First-principles data

Ca3GeO4Cl2 (Pnma) by r²SCAN + SOC -> electronic band gap at the r2SCAN+SOC level 5.02 eV
La3CoAl2O9 (P-3m1) by r²SCAN + SOC -> electronic band gap at the r2SCAN+SOC level 2.10 eV
CsVS2 (C2/c) by r²SCAN + SOC -> electronic band gap at the r2SCAN+SOC level 0.40 eV
Na2Sr3ThS6 (C2/m) by r²SCAN + SOC -> electronic band gap at the r2SCAN+SOC level 3.02 eV
gamma0-Li2MgSiO4 by r²SCAN + SOC -> electronic band gap at the r2SCAN+SOC level 5.58 eV
C11H9N3 (P-1) by r²SCAN + SOC -> electronic band gap at the r2SCAN+SOC level 2.77 eV
Cs2PaOBr5 (I4mm) by r²SCAN + SOC -> electronic band gap at the r2SCAN+SOC level 2.88 eV
YHCl2 (P63/mmc) by r²SCAN + SOC -> electronic band gap at the r2SCAN+SOC level 4.67 eV
Li3IrH6 (Pnma) by r²SCAN + SOC -> electronic band gap at the r2SCAN+SOC level 3.32 eV
Y3Ag3TiSe8 (R-3m) by r²SCAN + SOC -> electronic band gap at the r2SCAN+SOC level 0.62 eV
RbAl(NH2)4 (P4/n) by r²SCAN + SOC -> electronic band gap at the r2SCAN+SOC level 3.91 eV
Cs3Ta2AsS11 (P21/c) by r²SCAN + SOC -> electronic band gap at the r2SCAN+SOC level 2.06 eV
h-BN-type ZnO (P63/mmc) by r²SCAN + SOC -> electronic band gap at the r2SCAN+SOC level 1.48 eV [observed: ZnO (P63mc): band gap 3.2 eV (bulk)]
LiThAsO (P4/nmm) by r²SCAN + SOC -> electronic band gap at the r2SCAN+SOC level 0.71 eV
K3LuAs2 (Ibam) by r²SCAN + SOC -> electronic band gap at the r2SCAN+SOC level 1.31 eV
SrGeO3 (P21/c) by r²SCAN + SOC -> electronic band gap at the r2SCAN+SOC level 4.10 eV [observed: SrGeO3 (cubic perovskite, Pm-3m): band gap 2.8 eV]